Simulation summary

DFT (r2SCAN) predicts that CrWO4 in Cmmm has a shear modulus μ of 118 GPa and a Young's modulus E of 304 GPa. DFT (r2SCAN) gives CaIrB in Pnma a shear modulus μ of 20 GPa and a Young's modulus E of 55 GPa. DFT (r2SCAN) predicts that Cu3PTe2S2 in Pmn2_1 has a shear modulus μ of 28 GPa and a Young's modulus E of 73 GPa. DFT (r2SCAN) gives Rh5ThAs2 in Immm a shear modulus μ of 83 GPa and a Young's modulus E of 217 GPa. DFT (r2SCAN) predicts that Sn2Hf5 in Cmcm has a shear modulus μ of 44 GPa and a Young's modulus E of 116 GPa. DFT (r2SCAN) predicts that GdCu4Ga in Cmmm has a shear modulus μ of 54 GPa and a Young's modulus E of 140 GPa. r2SCAN+rVV10 gives rhombohedral Sb2Te3 in R-3m a shear modulus μ of 20.2 GPa and a Young's modulus E of 49.8 GPa. Measurements on Sb2Te3 (R-3m) find a shear modulus of 18 GPa (polycrystal, 300 K, resonant ultrasound) and a Young's modulus of 45 GPa (polycrystal, 300 K, resonant ultrasound). DFT (r2SCAN) predicts that Al4Hf2C5 in R-3m has a shear modulus μ of 143 GPa and a Young's modulus E of 346 GPa.